Task: estimate the HSE06 result for AlGa3PAs3 in R3m, No. 160 (on the lattice of In3AlPAs3).
Answer: theoretical band gap 0.54 eV

Q: What does DD-r2SCANH give for Y4S2TeSeH4 in C2/m, No. 12 (on the lattice of La4S2TeSeH4)?
A: The theoretical band gap is 2.87 eV.

Q: What does PBE0 give for RbNCO in R3m?
A: The theoretical band gap is 6.37 eV.

Task: estimate the r2SCAN+D3(BJ) result for SnBr4 (tetrabromostannane) in P-43m, No. 215.
Answer: theoretical band gap 2.39 eV

Experiment gives In0.25Ga0.75As (alloy, F-43m) a band gap of 1.18 eV (film, strained on GaAs, optical measurement).
Q: What does rVV10 give for ordered In0.25Ga0.75As in I-42m, No. 121 (at 1.5 GPa) (remark: doubtful: the gap is so narrow that the bands may be crossed or inverted)?
A: The theoretical band gap is 0.06 eV.

Task: estimate the HSE06+D3 result for PtS2Cl2 in C2/m (+2.4% uniaxial strain along [010], other dimensions held).
Answer: theoretical band gap 1.10 eV

Q: What does LDA give for AlCuPt in Imm2, No. 44?
A: The theoretical band gap is 0.00 eV.

Task: estimate the WC result for Ru2VSi in Fm-3m, No. 225 (at 10 GPa) (remark: not the ground state).
Answer: theoretical band gap 0.00 eV

Q: What does PBEsol give for Cu4AgLi5 in Cmmm, No. 65 (-2.25% uniaxial strain along [100], other dimensions held)?
A: The theoretical band gap is 0.00 eV.

In experiments on unstrained Na3PS4 (P-421c), the band gap is 4.05 eV (powder, UV-vis diffuse reflectance).
Q: What does HSE06 give for Na3PS4 (sodium tetrathiophosphate) in Pmn2_1, No. 31 (on the lattice of Ag3PS4)?
A: The theoretical band gap is 3.65 eV.

Task: estimate the HSE06 result for Te2SeSO8 in Cm.
Answer: theoretical band gap 4.22 eV

Q: What does PBEsol give for NbTa2ZrB4 in Pmm2, No. 25?
A: The theoretical band gap is 0.00 eV.

Q: What does HSE06 give for AgZnTa in P4/nmm, No. 129 (on the lattice of TaAuAg)?
A: The theoretical band gap is 0.00 eV.

Q: What does r2SCAN+rVV10 give for TiHf2Te6 in R-3, No. 148?
A: The theoretical band gap is 0.00 eV.

Q: What does revTPSS give for BiAu2Ni3 in P-6m2, No. 187?
A: The theoretical band gap is 0.00 eV.

Task: estimate the HSE06 result for Pd3La2Ca in P4/mmm, No. 123.
Answer: theoretical band gap 0.00 eV